Calculated properties

cubic ZrO2 by HSE06@PBE -> theoretical Eg^dir 5.592 eV; vs measured: ZrO2 (monoclinic, P21/c): smallest direct gap 5.3 eV (electron energy loss spectroscopy)
M'-type TaYO4, +1% biaxial strain in the (100) plane by AM05 -> theoretical Eg^dir 4.383 eV; vs measured: unstrained TaYO4 (C2/c): band gap 5.0 eV (transmittance)
WSe3 (space group #113), +0.8% biaxial strain in the (001) plane by HSE06 -> theoretical Eg^dir 1.046 eV
ordered Sn1.5Ge1.5N4 (space group #146), -1.6% biaxial strain in the (0001) plane by HSE06@PBE -> theoretical Eg^dir 2.048 eV
FeB2 (space group #62), -1% biaxial strain in the (010) plane by PBEsol -> theoretical Eg^dir 0.639 eV
vacancy-ordered double perovskite SnCs2Cl6 (space group #225) by HSE06@PBE -> theoretical Eg^dir 4.040 eV; vs measured: optical gap 3.97 eV (cubic vacancy-ordered double perovskite, powder, UV-visible reflectance/absorption)
GeS2 (space group #122), +2% uniaxial strain along [110] by HSE06@PBE -> theoretical Eg^dir 3.604 eV
14H-SiC, at 5 GPa by PBE0@PBE -> theoretical Eg^dir 4.629 eV; vs measured: SiC (cubic, F-43m) at ambient pressure: smallest direct gap 6.0 eV (300 K)
tetragonal TiBaO3 (space group #99), -0.5% uniaxial strain along [001] by GW (G0W0@PBEsol) -> theoretical Eg^dir 3.762 eV; vs measured: unstrained TiBaO3 (P4mm): smallest direct gap 3.05 eV (298 K, optical absorption)
natroxalate (NaCO2), +1% uniaxial strain along [010] by LDA -> theoretical Eg^dir 3.313 eV
Pb2TiS6 (space group #164), +0.75% biaxial strain in the (0001) plane by PBE0 (remark: doubtful: the step to a band edge, which was taken from another method's bands, may not hold here) -> theoretical Eg^dir 1.740 eV
AlGa5N6 (space group #157), -1% uniaxial strain along [11-20] by HSE06@PBE -> theoretical Eg^dir 3.320 eV
TiAl2BaO6 (space group #123), on the lattice of BaAl2HfO6 by rSCAN -> theoretical Eg^dir 0.994 eV
SnTiPb2O6 (space group #123) by BLYP+U -> theoretical Eg^dir 1.950 eV
AlYO3 (space group #155) by HSE06@PBE -> theoretical Eg^dir 6.197 eV
YGaN2 (space group #8) by PBEsol -> theoretical Eg^dir 1.892 eV